Simulation summary

## Hf2Ta2C3 (R-3m)
r²SCAN results
volume: 13.1 Å³/atom

## Li2Ca2Ta3O10 (I4/mmm)
r²SCAN results
volume: 12.0 Å³/atom
expt.: volume = 11.85 Å³/atom (diffraction)

## Rb2SnO2 (P-1)
r²SCAN+rVV10 results
volume: 23.9 Å³/atom
expt.: Rb2SnO2 (P212121): volume = 24.10 Å³/atom (diffraction)

## TiWP2 (Imm2)
r²SCAN results
volume: 14.7 Å³/atom

## Cu2MgSiSeS3 (Cm)
r²SCAN+rVV10 results
volume: 19.1 Å³/atom

## CuCd2InSe4 (I-42m)
r²SCAN+rVV10 results
volume: 26.2 Å³/atom

## beta1-Cu3Al (Fm-3m)
r²SCAN results
volume: 12.1 Å³/atom

## Ca4Hf3O10 (Cmce)
r²SCANh results
volume: 14.8 Å³/atom

## Zr2GaN (P63/mmc)
r²SCAN results
volume: 16.1 Å³/atom

## Ca2PdGa3 (Cm)
r²SCAN results
volume: 20.6 Å³/atom

## ScPtBi (P4/nmm)
r²SCAN results
volume: 23.2 Å³/atom

## BeZnPb2As4 (I-4)
r²SCAN results
volume: 25.0 Å³/atom

## NbRuSi (Ima2)
r²SCAN results
volume: 14.6 Å³/atom

## BaSbF5 (Pbcm)
r²SCAN results
volume: 17.6 Å³/atom
expt.: volume = 17.44 Å³/atom (diffraction)

## ScCo2B2 (I4/mmm)
r²SCAN results
volume: 10.1 Å³/atom

## LiSiB (F-43m)
r²SCAN results
volume: 10.4 Å³/atom

## YSc3O (P21/c)
r²SCAN results
volume: 20.7 Å³/atom

## B2 CoGa, ISPIN = 1
r²SCAN results
volume: 11.5 Å³/atom
expt.: CoGa (Pm-3m): volume = 11.92 Å³/atom (diffraction)

## Fe14ZnGe (Cmmm)
r²SCAN results
volume: 11.9 Å³/atom

## Ti2Ta2NbC5 (C2/m)
r²SCAN results
volume: 10.8 Å³/atom

## Mg2ZnTe3 (Cmc21)
r²SCAN+rVV10 results
volume: 31.6 Å³/atom

## BaIn2Te2S2 (F222)
r²SCAN+rVV10 results
volume: 33.3 Å³/atom

## BaPtGe (P213)
r²SCAN results
volume: 26.1 Å³/atom
expt.: volume = 25.59 Å³/atom (diffraction)

## Bi2SnSe4 (R-3m)
r²SCAN+rVV10 results
volume: 28.5 Å³/atom